HfTiC2 in R-3m, -0.75% biaxial strain in the (0001) plane
functional: LAK
density of states N(E) averaged over approximately E<sub>F</sub> ± 0.2 eV: 0.115 states/eV per atom

α-GeTe, uniaxial [0001] strain of -1.2%
functional: GGA-PBEsol
energy difference ΔE with respect to the unstrained lattice: 0.625 meV atom⁻¹
uniaxial stress (tension positive): -0.589 GPa

orthorhombic TiSiO<sub>4</sub> in Cmmm
functional: r2SCAN meta-GGA
polycrystalline shear wave velocity: 6.147 km/s
Debye temperature from elastic constants: 973.6 K

MoPt2-type VNi<sub>2</sub>, +1.5% (010) biaxial strain
functional: MEAM (force field)
remark: doubtful: it relaxed to a cell whose proportions differ from the given one's by over 8%
energy difference ΔE with respect to the unstrained lattice: 8.197 meV atom⁻¹
mean in-plane stress σ<sub>∥</sub> (positive = tensile): 6.858 GPa

W2MoO9 in Cmmm, -1.5% biaxial strain in the (001) plane
functional: r2SCAN meta-GGA
remark: doubtful
electron effective mass: 0.26 m_0

tetragonal Ca<sub>2</sub>CoO<sub>2</sub>Cl<sub>2</sub> in I4/mmm
functional: MACE-MPA-0 (machine-learned potential)
atomic volume: 16.7 Å3/atom

K2TaNbO6 in R3m, +2.25% biaxial strain in the (0001) plane
functional: GGA-PBE
a-axis lattice constant: 5.844 Å
unit-cell parameter c: 13.90 Å
density ρ: 5.428 g/cm³
mean NN distance: 2.091 Å
shortest bond length from O to its first coordination sphere: 1.912 Å
d<sub>max</sub> from O to its first coordination shell: 2.190 Å

monoclinic ordered GaP<sub>0.5</sub>As<sub>0.5</sub> in C2
functional: MS2
calculated bandgap: 1.35 eV
lab value: GaP0.5As0.5 (alloy, F-43m): band gap = 2.0 eV (300 K)

LaYAl2O6 in I-42m, -2.4% biaxial strain in the (001) plane
functional: GGA-PBEsol
energy difference ΔE with respect to the unstrained lattice: 14.46 meV atom⁻¹
mean in-plane stress σ<sub>∥</sub> (positive = tensile): -9.518 GPa

cubic BaZrO3 in Pm-3m, -3% biaxial strain in the (001) plane
functional: RPBE
electron effective mass: 0.51 m_0

tetragonal BaZrO<sub>2</sub>Se in P4/mmm, at 5 GPa
functional: PET-MAD-S 1.6 (machine-learned potential)
remark: without LO-TO splitting
highest phonon wavenumber at q = 0 (without LO–TO splitting): 377 cm-1

TiTaCo6 in P4/mmm, +4.5% biaxial strain in the (100) plane
functional: TPSS
magnetic moment per atom: 0.57 μ_B/atom

monoclinic W<sub>2</sub>Mo<sub>2</sub>S<sub>7</sub>Se in Pm
functional: GFN1-xTB (tight binding)
remark: doubtful: it relaxed to a cell whose proportions differ from the given one's by over 8%
atomic volume: 17.5 Å3/atom

SnGe6Pb in Pm, -1% biaxial strain in the (100) plane
functional: GFN1-xTB (tight binding)
atomic volume: 26.9 Å3/atom

cubic perovskite RbZnF<sub>3</sub> in Pm-3m, -1% (110) biaxial strain
functional: HSE06@PBE
calculated lowest direct band-gap energy E<sub>dir</sub>: 7.574 eV

orthorhombic ordered Si<sub>1.5</sub>Ge<sub>0.5</sub>C in Imm2
functional: GGA-PBEsol
a-axis lattice constant: 3.202 Å
lattice constant b: 10.13 Å
unit-cell parameter c: 4.818 Å
density ρ: 3.843 g/cm³
mean NN distance: 1.984 Å

orthorhombic Sr<sub>2</sub>CrAlO<sub>5</sub> in Ima2
functional: PBE+U
highest spin magnetic moment among all atomic sites: 2.900 μ_B

HfZrTaS<sub>6</sub>, ultrathin sheet, +3% in-plane biaxial strain
functional: GGA-PBE
mean NN distance: 2.528 Å
thickness between the outermost atoms: 2.905 Å
shortest bond length from S to its first coordination sphere: 2.479 Å
d<sub>max</sub> from S to its first coordination shell: 2.612 Å

hexagonal IrPdGe in P6<sub>3</sub>/mmc, with the lattice vectors of IrNiGe
functional: GGA-PBE
density of states N(E) averaged over approximately E<sub>F</sub> ± 0.2 eV: 0.457 states/eV per atom

C, ultrathin sheet, -0.5% in-plane biaxial strain
functional: GFN1-xTB (tight binding)
calculated bandgap: 0.00 eV

orthorhombic ordered Zr<sub>0.5</sub>Ti<sub>0.5</sub>O<sub>2</sub> in Pmma, ε = +1.5% along [010], all other strain components zero
functional: GGA-PBEsol
electron effective mass: 0.71 m_0

hexagonal InAlO<sub>3</sub> in P6<sub>3</sub>/mmc, ε = +1% along [0001], all other strain components zero
functional: PET-OMat-S (machine-learned potential)
lowest optical phonon frequency at Γ (imaginary shown as negative): 89.75 cm-1

orthorhombic Mg<sub>4</sub>Zn<sub>3</sub>O<sub>7</sub> in Imm2
functional: GGA-PBE
m<sub>h</sub>* (harmonic average over directions): 2.157 m_0

cubic Cs<sub>2</sub>SiF<sub>6</sub> in Fm-3m
functional: GW (G₀W₀@PBEsol)
calculated lowest direct band-gap energy E<sub>dir</sub>: 11.07 eV